Q: What does SevenNet-l3i5 (machine-learned potential) give for tetragonal Fe₄Ge (space group I4/m, no. 87) (remark: doubtful: it relaxed to a cell whose proportions differ from the given one's by over 8%; without LO-TO splitting)?
A: The highest-frequency Γ mode without LO–TO splitting is 211 cm-1.

Q: What does EAM (force field) give for tetragonal Co₄WTi₅ (space group P4/mmm, no. 123)?
A: The average volume per atom is 14.8 A^3/atom.

In the lab, SnCo2Ti (Fm-3m) shows a formation enthalpy of -154 kJ/mol (powder, 298 K, high-temperature direct synthesis calorimetry).
Task: estimate the PBEsol result for tetragonal SnCo₂Ti (space group P4/mmm, no. 123).
Answer: formation energy per atom -0.27 eV per atom

Q: What does r2SCAN give for a neutral Ru vacancy (next to 6 Hf and 2 Nb) in Hf5NbRu6 (space group Immm) (24-atom cell, from the pure elements)?
A: The formation enthalpy is 1.94 eV.

Q: What does PBEsol give for orthorhombic ordered Mg₀.₂Cd₀.₄Hg₀.₄S (space group Imm2, no. 44)?
A: The formation energy per atom is -0.62 eV per atom.

Task: estimate the r²SCAN+rVV10 result for a neutral Y-on-Fe antisite in Y3Fe4Si4 (space group I-43m) (33-atom cell).
Answer: electronic DOS in a window of about ±0.4 eV centered on the Fermi energy 0.605 states/eV per atom

Task: estimate the r2SCAN result for the (110) surface of La3Cu2Zn (space group P4/mmm) (10.3 Å film).
Answer: electronic DOS in a window of about ±0.2 eV centered on the Fermi energy 0.964 states/eV per atom

Q: What does PET-OMat-S (machine-learned potential) give for the (100) surface plane of tetragonal ZnLiKTe₂ (space group I4̄m2, no. 119) (thickness t = 4.3 Å)?
A: The surface energy γ is 0.20 J/m2.

Task: estimate the r2SCAN result for the (10-10) surface of Pt5Al (space group P-62m) (4.1 Å film).
Answer: vacuum work function 5.33 eV

Task: estimate the HSE06 result for the (100) surface plane of orthorhombic Ni₂CoMoSi₅ (space group Imm2, no. 44) (thickness t = 5.7 Å).
Answer: electronic DOS in a window of about ±0.2 eV centered on the Fermi energy 0.217 states/eV per atom

Task: estimate the r²SCAN+rVV10 result for tetragonal Mn₅V₄Nb (space group P4/mmm, no. 123).
Answer: electronic DOS in a window of about ±0.2 eV centered on the Fermi energy 0.292 states/eV per atom

In the lab, TiO (C2/m) shows a formation enthalpy of -542.7 kJ/mol (monoclinic, 298 K).
Q: What does r2SCAN give for α-TiO?
A: The formation energy per atom is -2.78 eV per atom.

Q: What does EAM (force field) give for the (112̄0) surface plane of rhombohedral Ni₄PdCo₂ (space group R3m, no. 160) (thickness t = 5.0 Å)?
A: The surface energy γ is 1.96 J/m2.

Measurements on K2HN3C3O3 (Cmcm) find an optical gap of 4.94 eV (UV absorption cut-off edge).
Task: estimate the B1WC result for orthorhombic K₂HN₃C₃O₃ (space group Cmcm, no. 63).
Answer: theoretical largest Eg near the Fermi energy 5.920 eV and theoretical E_LUMO − E_HOMO 5.920 eV

Task: estimate the r²SCAN-L result for the (111) surface plane of cubic GaMg₃ (space group Pm3̄m, no. 221) (thickness t = 5.0 Å).
Answer: vacuum work function 3.95 eV

Task: estimate the r²SCAN+rVV10 result for a H(O) center in hexagonal Zr₃O (space group P6₃22, no. 182) (1/6 substitution).
Answer: ΔE_sub 5.64 eV

Q: What does LDA give for a Bᵢ[0] center in hexagonal Pt₂Ca (space group P6₃/mmc, no. 194) (36-atom supercell, Pt-rich conditions) (remark: doubtful: it includes the strain energy of another functional's geometry)?
A: The formation enthalpy is 0.34 eV.

Q: What does HSE03 give for the (101̄0) surface plane of trigonal CaSr₄Ba₇ (space group P3̄m1, no. 164) (thickness t = 17.5 Å)?
A: The vacuum work function is 2.34 eV.

Q: What does HSE06 give for the (100) surface plane of tetragonal WCuSr₂O₆ (space group I4/m, no. 87) (thickness t = 5.4 Å)?
A: The VBM depth below vacuum is 6.15 eV.

Task: estimate the r2SCAN result for a Zn(Cu) center in cubic Cu₄AuEr (space group F4̄3m, no. 216) (25% Zn-doped).
Answer: electronic DOS in a window of about ±0.4 eV centered on the Fermi energy 0.684 states/eV per atom, spin polarisation of the electronic states near the Fermi level -43.05 %, net μ_spin per cell 2.95 Bohr magnetons and maximum atom-resolved spin moment 2.926 Bohr magnetons

Q: What does PBEsol give for monoclinic Cd₅ZnSe₃TeS₂ (space group Pm, no. 6)?
A: The average volume per atom is 26.8 A^3/atom.

Q: What does HISS give for monoclinic Mg₂BaSb₂ (space group C2/c, no. 15)?
A: The theoretical largest Eg near the Fermi energy is 1.853 eV and the theoretical E_LUMO − E_HOMO is 1.853 eV.

Q: What does PBEsol give for an I(At) center (2-fold site) in a sheet of LaAt₃ (1/24 substitution)?
A: The ΔE_sub is -0.39 eV.

Task: estimate the r2SCAN result for the (100) surface plane of orthorhombic SnAg₂Te₃ (space group Cmc2₁, no. 36) (thickness t = 13.5 Å).
Answer: theoretical direct band gap 0.705 eV

Q: What does B3LYP give for substitutional vanadium on the hafnium site in rhombohedral GeHfO₃ (space group R3m, no. 160) (1/9 substitution) (remark: doubtful)?
A: The theoretical largest Eg near the Fermi energy is 3.054 eV.

Q: What does HSE06 give for a P(O) center (site 1 of 3) in monoclinic Cs₂CO₃ (space group P2₁/c, no. 14) (1/12 substitution)?
A: The theoretical E_LUMO − E_HOMO is 2.028 eV, the net μ_spin per cell is 1 Bohr magnetons and the maximum atom-resolved spin moment is 0.194 Bohr magnetons.

Q: What does HSE06 give for the (110) surface plane of cubic NiK₂F₆ (space group Fm3̄m, no. 225) (thickness t = 5.7 Å)?
A: The VBM depth below vacuum is 10.07 eV.

Q: What does SevenNet-0 (machine-learned potential) give for triclinic NiFe₅ (space group P1̄, no. 2)?
A: The bulk modulus B0 is 140 GPa.

Q: What does PBEsol give for the (101̄0) surface plane of hexagonal RuScSi (space group P6̄2m, no. 189) (thickness t = 5.9 Å)?
A: The vacuum work function is 3.96 eV.

Task: estimate the PBEsol result for the (001) surface plane of tetragonal Rb (space group I4/mmm, no. 139) (thickness t = 5.3 Å) (remark: doubtful).
Answer: electronic DOS in a window of about ±0.2 eV centered on the Fermi energy 1.260 states/eV per atom

Task: estimate the mBEEF result for the (112̄0) surface plane of trigonal Zn₂CdSTe₂ (space group P3m1, no. 156) (thickness t = 8.5 Å).
Answer: VBM depth below vacuum 5.90 eV

Task: estimate the r2SCAN result for a V(Se)[0] center in orthorhombic Zn₂CdSeTe₂ (space group C222, no. 21) (simulation box of 24 atoms).
Answer: mean outward NN displacement Δr around the defect -0.035 Å and greatest distance moved by any host atom 0.419 Å